{"formula": "(111)-oriented cuprite Cu₂O surface", "case": "d_slab = 7.3 Å", "experimental value": "bulk Cu2O (Pn-3m): band gap = 2.2 eV (0 K)", "xc": "PBE+U+D3(BJ)", "calculated band gap [eV]": 0.9}
{"formula": "orthorhombic FeNiB", "sg": "Ima2", "xc": "MACE-MPA-0 (machine-learned potential)", "VRH shear modulus G [GPa]": 118.9, "Hill Young's modulus E_H [GPa]": 305.3, "ν_H": 0.284, "polycrystalline longitudinal sound velocity [km/s]": 7.115, "speed of sound (shear waves, polycrystal) [km/s]": 3.911, "Debye temperature from elastic constants [K]": 625.7}
{"formula": "triclinic Ga₅Sb₂P₂As", "sg": "P1", "xc": "PBE", "electron band mass [mₑ]": 0.03}
{"formula": "rock-salt SrO", "sg": "Fm-3m", "experimental value": "smallest direct gap = 5.79 eV (NaCl type, single crystal, 2 K, direct gap at X point)", "xc": "HSE06", "calculated minimum vertical band gap [eV]": 4.876}
{"formula": "SiGe3O8", "sg": "C2", "case": "neutral O vacancy (site 3 of 4), 24-atom cell", "xc": "PBE+D3(BJ)", "calculated largest energy gap near the Fermi level [eV]": 3.657, "calculated energy gap between occupied and unoccupied states [eV]": 3.657}
{"formula": "2H-MoS2", "sg": "P63/mmc", "case": "Sb substituting for Mo, 25% Sb", "xc": "PBE", "calculated energy gap between occupied and unoccupied states [eV]": 0.000}
{"formula": "Cs2AgYBr6", "sg": "Fm-3m", "case": "neutral Cs interstitial, 30-atom cell", "xc": "PBEsol", "max. atomic spin moment m_s [μ_B]": 0.114}
{"formula": "(010)-oriented monoclinic Li₂ZnGeO₄ surface", "sg": "C2/m", "case": "d_slab = 4.4 Å", "xc": "PBE+D3", "ionization potential (IP) [eV]": 5.3}
{"formula": "tetragonal SnIrO₄", "sg": "I4₁md", "xc": "PBE", "remark": "doubtful", "electronic density of states near the Fermi level (within about 0.4 eV) [states/eV per atom]": 0.403}
{"formula": "YAlO3", "sg": "R-3c", "experimental value": "YAlO3 (P63/mmc): volume = 12.34 Å³/atom (diffraction)", "xc": "PBEsol", "volume per atom [Å³ per atom]": 10}
{"formula": "Ca2Zn2S3Se", "sg": "P3m1", "case": "(11-20) surface, 8.3 Å film", "xc": "LDA", "EA [eV]": 3.2}
{"formula": "wurtzite GaAs", "sg": "P6₃mc", "case": "neutral interstitial Li atom, 36-atom supercell, Ga-rich conditions", "xc": "r2SCAN+D3(BJ)", "remark": "doubtful: it includes the strain energy of another functional's geometry", "formation energy E_f [eV]": 0.5}
{"formula": "trigonal HgZn₅SeTe₅", "sg": "P3m1", "case": "Li-for-Zn substitution (site 2 of 5), 1-in-15 replacement", "xc": "PBEsol", "remark": "doubtful", "substitution energy E_sub [eV]": -0.9}
{"formula": "tetragonal YSi₂TaO₈", "sg": "I4̄m2", "case": "neutral Si vacancy (site 1 of 2), 36-atom host supercell, chemical potentials taken from the elemental phases", "xc": "MACE-MPA-0+D3(BJ) (machine-learned potential)", "formation energy E_f [eV]": 11.7}
{"formula": "HfTiN2", "sg": "P1", "case": "neutral Ti vacancy (site 1 of 3), 24-atom cell, from the pure elements", "xc": "SevenNet-0 (machine-learned potential)", "formation energy E_f [eV]": 3.1}
{"formula": "rhombohedral CdCl₂", "sg": "R3̄m", "experimental value": "band gap = 6.4 eV (single crystal, near-normal-incidence reflectance)", "xc": "revPBE+D3(BJ)", "calculated band gap [eV]": 3.5}
{"formula": "orthorhombic BaPbO₃", "xc": "PBE", "ΔH_f [eV atom⁻¹]": -1.7}
{"formula": "(010)-oriented orthorhombic NiGe surface", "sg": "Pnma", "case": "d_slab = 6.9 Å", "xc": "LDA", "remark": "doubtful: it includes the strain energy of another functional's geometry", "surface energy γ [J m⁻²]": 1.9}
{"formula": "BiSbTe4", "sg": "C2/m", "case": "(010) surface, 9.2 Å film", "xc": "PBEsol", "surface energy γ [J m⁻²]": 0.3}
{"formula": "hexagonal BaVSe3", "sg": "P63/mmc", "xc": "PET-OMat-S (machine-learned potential)", "ΔH_f [eV atom⁻¹]": -1.2}
{"formula": "HfSiO4", "sg": "Cmmm", "case": "(010) surface, 13.0 Å film", "xc": "r²SCAN", "surface energy γ [J m⁻²]": 1.4}
{"formula": "zincblende AlP", "case": "neutral P antisite on the Al site, 54-atom supercell, P-rich conditions", "xc": "r2SCAN+D3(BJ)", "formation energy E_f [eV]": 2.0}
{"formula": "rock-salt CaS", "sg": "Fm-3m", "case": "(001) surface, 11.3 Å film", "xc": "PET-MAD-S 1.6+D3(BJ) (machine-learned potential)", "surface energy γ [J m⁻²]": 0.7}
{"formula": "ZnSiAsSb", "case": "(112̄0)-oriented film, around 8 Å in thickness, indices relative to the ordered structure's axes, outermost As exchanged for P", "xc": "HSE06+D3(BJ)", "ionization potential (IP) [eV]": 5.4}